We ran r²SCAN+D3(BJ) on the (101) surface plane of Th2Cu (No. 140) (11.1 Å thick layer) and found that its density of electronic states g(E) within roughly 0.2 eV on either side of the Fermi level is 1.127 states/eV per atom.
When the (11-20) surface plane of cadmium tin diarsenide (CdSnAs2) (No. 166) (6.0 Å thick layer) is calculated with LDA, the work function φ is 4.74 eV.
When the (111) surface plane of red copper oxide (Cu2O) (No. 224) (7.3 Å thick layer) is calculated with PBEsol, the conduction band minimum below the vacuum level is 4.29 eV. When Cu2O (cuprite, Pn-3m) is measured, the electron affinity is 3.2 eV.
When the (110) surface plane of AlCu (No. 123) (15.8 Å thick layer) is calculated with PBE, the density of electronic states g(E) within roughly 0.2 eV on either side of the Fermi level is 0.303 states/eV per atom.
We ran PBE+D3(BJ) on As substituting for Te (next to 3 Ta) in TaW3S6Te2 (P3m1) (1 in 6) and found that its unit-cell parameter a is 3.210 Å, its unit-cell edge length c is 25.35 Å, its ⟨d⟩ from the doped site to its 3 NNs is 2.787 Å and its relative variation of the volume per atom is -1.066 %.
We ran PET-OMAD-S (machine-learned potential) on RhPbBi (No. 46) and found that its min. optical phonon freq. at Γ (imag. as negative) is 56.66 cm^-1.
When the (110) surface plane of LiAg2Cd (No. 225) (4.6 Å thick layer) is calculated with PET-OMAD-S (machine-learned potential), the surface formation energy is 0.81 J/m^2.
When a neutral Te-on-Mo antisite in a sheet of MoTe2 (36-atom cell) is calculated with PBEsol, the vertical distance between the top and bottom atoms is 4.240 Å, the average outward relaxation of the first-neighbor shell around the defect is 0.244 Å and the largest displacement of a host atom is 0.491 Å.
We ran PBE on L10 CuNi (remark: doubtful) and found that its density of electronic states g(E) within roughly 0.4 eV on either side of the Fermi level is 1.103 states/eV per atom.
We ran r2SCAN on WTaS3Se (No. 6) (remark: doubtful: it includes the strain energy of another functional's geometry) and found that its E_f is -0.95 eV per atom.
When neutral Mo on the Re site (Mo(Re)) (site 2 of 2) in Re3MoO12 (No. 123) (32-atom cell, μ_i = μ_i(pure element)) is calculated with PBE (remark: doubtful), the ΔE_f is -1.21 eV.
When the (001) surface of Co3Al4 (C2/m) (9.0 Å film) is calculated with MACE-MPA-0 (machine-learned potential), the surface formation energy is 1.56 J/m^2.
When Hf2ZrS6 (No. 12) is calculated with PET-OMat-S+D3(BJ) (machine-learned potential), the E_f is -1.70 eV per atom.
When NbMoSe4 (No. 51) is calculated with PBE+D3(BJ) (remark: doubtful), the density of electronic states g(E) within roughly 0.4 eV on either side of the Fermi level is 0.498 states/eV per atom.
We ran PBE+D4 on the (001) surface plane of lithium nitride hydride (Li4NH) (No. 88) (4.9 Å thick layer) and found that its conduction band minimum below the vacuum level is 1.28 eV.
We ran SevenNet-l3i5 (machine-learned potential) on the (0001) surface plane of lutetium sesquioxide (Lu2O3) (No. 164) (11.3 Å thick layer) and found that its surface formation energy is 0.76 J/m^2.
We ran PBE+D3(BJ) on a nanosheet of BiSbSeTe2 (No. 10) (2 ML) and found that its theoretical minimum direct band gap is 0.474 eV.
We ran PBE+D3 on the (11-20) surface of Al2PAs (R3m) (6.0 Å film) and found that its ionization potential (IP) is 5.44 eV.
We ran PBEsol on the (11-20) surface plane of Si5CGe4 (No. 160) (5.6 Å thick layer) and found that its surface formation energy is 0.83 J/m^2.
We ran PBE on Cu3Rh (No. 221) and found that its average volume per atom is 12.7 A^3/atom.
We ran PBE+D3(BJ) on a nanosheet of beta-indium(II) selenide (No. 194) (2 ML) and found that its ionization potential (IP) is 5.66 eV.
We ran HSE06 on a nanosheet of GeBiSbTe4 (remark: doubtful) and found that its ionization potential (IP) is 5.49 eV.
We ran PBE+D3(BJ) on a nanosheet of alpha-tin(II) oxide (3 ML) and found that its conduction band minimum below the vacuum level is 3.83 eV. Experiment gives SnO (P4/nmm) an electron affinity of 3.8 eV (printed film about 4 nm thick, UPS).
We ran PBE on Al substituting for Si in Mg2SnSiN4 (I-4) (1 in 4) and found that its theoretical largest gap near E_F is 1.979 eV and its theoretical occupied-unoccupied gap is 0.000 eV.